DFT results

As2 Mn2 Sr1 (space group No. 164), +1.6% equibiaxial strain in (0001) by PBEsol → net magnetic moment μ 0.00 μ_B/atom
Fe3CuZn4 (space group Im-3m) by PBEsol (remark: not the ground state) → net magnetic moment μ 0.00 μ_B/atom
MgMnO2 (space group C2/m) by HSEsol → net magnetic moment μ 0.00 μ_B/atom
Mn2Cu3 (space group C2/m), +3% biaxial strain in the (001) plane, other dimensions held by PBEsol → net magnetic moment μ 1.39 μ_B/atom
BaCuCoAs2 (space group F222) by LDA → net magnetic moment μ 0.00 μ_B/atom
Cd1 Mn1 S2 (space group No. 8) by r²SCAN0 → net magnetic moment μ 0.00 μ_B/atom
Li2 Mg1 Mn3 O8 (space group No. 166), -1.6% equibiaxial strain in (0001) by PBEsol → net magnetic moment μ 0.64 μ_B/atom; vs observed: Li2 Mg1 Mn3 O8 (P4332): net moment = 0.643 μB/atom (roughly, at 1.8 K, by magnetisation measurements, on a polycrystal)
Ag1 Fe1 Sb1 Sn1 (space group No. 31) by PBE → net magnetic moment μ 0.51 μ_B/atom
Bi2 Fe1 O6 Ru1 (space group No. 146), +3% biaxial strain parallel to (0001), zero out-of-plane strain by PBEsol → net magnetic moment μ 0.38 μ_B/atom
WVCN (space group I-4m2) by PBEsol → net magnetic moment μ 0.04 μ_B/atom
Fe3 Mn1 (space group No. 10) by LDA (VWN) → net magnetic moment μ 1.70 μ_B/atom
Mn1 Ni6 Pt1 (space group No. 123), under uniaxial strain of -1% in the [110] direction by PBEsol → net magnetic moment μ 0.82 μ_B/atom